Simulation summary

Within PBEsol, LaPdMnGe2 (I-4m2) (at 5 GPa) is found to have a mean atomic volume of 17.9 Å³/atom.
Measurements on Ba3SiS5 (Pnma) find a volume of 27.44 Å³/atom (diffraction). Ba3SiS5 (I4/mcm, No. 140) was studied in r2SCAN, where its mean atomic volume equals 27.1 Å³/atom.
Within HSE12s, SnGe5C2 (Cmm2, No. 35) (P = 2 GPa) is found to have a mean atomic volume of 17.6 Å³/atom.
Ti4VC4 (I4/m) was studied in PBEsol, where its mean atomic volume equals 10.7 Å³/atom.